Computed values

According to PBEsol, Ni2PCl (space group P3m1) has a total magnetic moment per atom of 0.11 μB/atom. According to HSE03, O8 Ti1 V3 (space group Cmmm) has a total magnetic moment per atom of 0.25 μB/atom. According to PBE, Ca1 Co1 O2 (space group P4/mmm) (+1% uniaxial strain parallel to [100]) has a total magnetic moment per atom of 0.49 μB/atom. At the SCAN level, Ag3 Cd1 Ni1 Se4 (space group P-43m) (+1% uniaxial strain parallel to [001]) shows a total magnetic moment per atom of 0.14 μB/atom. According to PBE+U, Ca7 Mn1 O12 Rh2 (space group R32) has a total magnetic moment per atom of 0.14 μB/atom. According to PBEsol, Mn2 Sb2 Sr1 (space group P-3m1) (remark: not the ground state) has a total magnetic moment per atom of 1.27 μB/atom. According to HSEsol, Mn1 Mo1 N2 (space group P-6m2) (under biaxial strain of -1% in the (11-20) plane) has a total magnetic moment per atom of 0.00 μB/atom. At the PBE+U level, Fe2Se3O9 (space group P63/m) shows a total magnetic moment per atom of 0.00 μB/atom. At the PBEsol level, Co3 Fe1 (space group Pmm2) (under biaxial strain of +1% in the (001) plane) shows a total magnetic moment per atom of 1.78 μB/atom. At the r²SCAN+rVV10 level, a two-dimensional structure of vanadium(IV) selenide shows a total magnetic moment per atom of 0.36 μB/atom. According to PBE, F4 Mn1 Zn1 (space group I41/a) (remark: not the ground state) has a total magnetic moment per atom of 0.83 μB/atom. According to PBEsol, Cr1 Hf4 N6 Nb1 (space group P-3m1) has a total magnetic moment per atom of 0.14 μB/atom. According to PBEsol, Nb2 O8 Ru1 V1 (space group Immm) (under biaxial strain of -2% in the (001) plane) (remark: doubtful) has a total magnetic moment per atom of 0.03 μB/atom. At the PBEsol level, FePt3 (space group P4/mmm) (at 4.5 GPa) shows a total magnetic moment per atom of 0.00 μB/atom. In the lab, Fe0.25Pt0.75 (alloy, Fm-3m) at ambient pressure shows a saturation moment per atom of 0.94 μB (4.2 K, magnetization). At the PBE+U level, La2 O7 V2 (space group I41/a) shows a total magnetic moment per atom of 0.18 μB/atom. According to PBEsol, cementite (triiron carbide) has a total magnetic moment per atom of 1.24 μB/atom. In the lab, it shows a saturation moment per atom of 1.2 μB (cementite, 291 K, average per Fe atom at 18 C).